Simulation summary

formula; symmetry; method; volume per atom [A^3/atom]; experiment
Sr5Ta4O15; P-3m1; DFT-r2SCAN; 13.3; -
InCu2Tb; Fm-3m; DFT-r2SCAN; 17.9; volume 18.10 Å³/atom (diffraction)
NbNaO3; R-3c; B3LYP; 12.0; NbNaO3 (Pbcm): volume 11.89 Å³/atom (diffraction)
V4Zn3AgO12; R-3; r2SCAN+U; 9.9; -
monazite-type LaAsO4; P21/c; DFT-HSE06; 13.9; -
NbTi3Li2N6; C2/m; DFT-r2SCAN; 9.5; -
Mo8ZnO10; I4_1md; DFT-r2SCAN; 11.3; -
3R-TaS2; -; vdW-DF-cx; 19.0; TaS2 (Fmm2): volume 35.06 Å³/atom (diffraction)